GeSi<sub>4</sub> (R-3m) | PBEsol | a 3.873 Å | length of lattice vector c 47.41 Å | density 2.993 g/cc | average nearest-neighbor distance ⟨d<sub>NN</sub>⟩ 2.360 Å
Mg<sub>2</sub>CdIn<sub>2</sub>SiO<sub>8</sub> (Cm), +1.6% (001) biaxial strain | r²SCAN | harmonic mean of the directional hole effective masses 2.407 mₑ | strain energy 4.208 meV atom⁻¹ | mean in-plane stress (negative in compression) 3.620 GPa
Hf2NbTi2C5 (R3m), +0.75% biaxial strain in the (0001) plane | r²SCAN | mean density of states in a window of roughly ±0.2 eV centred on E<sub>F</sub> 0.216 states/eV per atom | strain energy 2.258 meV atom⁻¹ | mean in-plane stress (negative in compression) 4.344 GPa
HfSnSe<sub>4</sub>, 2D sheet, +1% uniaxial strain along the shortest lattice vector | PBE | a 3.790 Å | b-axis lattice constant 6.751 Å | average nearest-neighbor distance ⟨d<sub>NN</sub>⟩ 2.707 Å | z<sub>max</sub> − z<sub>min</sub> of the atomic positions 3.180 Å | shortest Se nearest-neighbour distance 2.693 Å | d<sub>max</sub> from Se to its first coordination shell 2.805 Å
Cd<sub>4</sub>MnS<sub>5</sub> (R3m) | WC | net magnetic moment μ 0.50 μB per atom
Na<sub>2</sub>MgMn<sub>3</sub>O<sub>8</sub> (R-3m) | PBE (remark: doubtful) | harmonic mean of the directional hole effective masses 5.285 mₑ
TaNb<sub>5</sub>C<sub>2</sub>N<sub>4</sub> (C2/m) | PET-OMAD-S (machine-learned potential) | E<sub>f</sub> -1.03 eV per atom
24R-SiC (R3m), +1.6% biaxial strain in the (10-10) plane | MEAM (force field) | average volume per atom 10.6 Å^3/atom [lab value: unstrained SiC (24-layer polytype, R3m): volume 10.37 Å³/atom (diffraction)]
ZrCr<sub>3</sub>B<sub>2</sub> (P6/mmm) | PBEsol | E<sub>f</sub> -0.29 eV per atom
TiV<sub>2</sub>NbO<sub>8</sub> (Immm), [100], [001] shear strain component = +2.25% | SevenNet-0 (machine-learned potential) | strain energy 1.168 meV atom⁻¹ | shear stress σ<sub>s</sub> 1.509 GPa
ZrSiC2 (P3m1), +0.8% biaxial strain in the (0001) plane | PBEsol (remark: without LO-TO splitting) | highest-frequency Γ mode without LO–TO splitting 818 cm⁻¹
PtSSe, 2D sheet | PBEsol | a 3.614 Å | average nearest-neighbor distance ⟨d<sub>NN</sub>⟩ 2.428 Å | z<sub>max</sub> − z<sub>min</sub> of the atomic positions 2.526 Å | shortest Pt nearest-neighbour distance 2.405 Å | d<sub>max</sub> from Pt to its first coordination shell 2.475 Å
W4S7Se (Pm), -1.6% biaxial strain in the (001) plane | GFN1-xTB (tight binding) | average volume per atom 16.8 Å^3/atom
TaNbP<sub>2</sub> (Imm2), -1% (010) biaxial strain | r²SCAN | average volume per atom 15.7 Å^3/atom
ScIn2GaN4 (P3m1), at 2.5 GPa | PBE | lowest q = 0 optical phonon frequency ν<sub>opt</sub> (minus sign if imaginary) 63.48 cm⁻¹
W<sub>2</sub>S<sub>3</sub>Te (Imm2), [100] axis strained by +1%, remaining dimensions unchanged | rev-vdW-DF2 | strain energy 1.277 meV atom⁻¹ | σ (uniaxial, tension positive) 1.987 GPa
antifluorite Be<sub>2</sub>C, uniaxially strained by -1.5% along [111] | TPSS | harmonic mean of the directional hole effective masses 0.314 mₑ
ZrTaPtZn (P4mm) | PW91+SOC | mean density of states in a window of roughly ±0.2 eV centred on E<sub>F</sub> 0.907 states/eV per atom | average electron speed at the Fermi level 3.515 10⁵ m/s
Lu<sub>2</sub>InGaSe<sub>6</sub> (P-6m2) | PBEsol | average volume per atom 26.3 Å^3/atom
ScY<sub>2</sub>AlO<sub>6</sub> (R3) | PBEsol | E<sub>f</sub> -3.42 eV per atom
CsFeS<sub>2</sub> (Immm), uniaxially strained by +1.5% along [010] | PBE0 | net magnetic moment μ 0.00 μB per atom
YGaAlN<sub>3</sub> (Cm), [100] axis strained by +3%, remaining dimensions unchanged | PBE (remark: doubtful) | harmonic mean of the directional hole effective masses 1.337 mₑ
LiCuCl<sub>2</sub> (R-3m), at 12 gigapascals | r2SCAN+D3(BJ) | average volume per atom 13.8 Å^3/atom
L11 PtCu (R-3m), at 6 GPa | PBEsol | resistivity–mean free path product in the basal plane 6.436 10⁻¹⁶ Ω m² | ρ<sub>0λ</sub> along c 14.21 10⁻¹⁶ Ω m²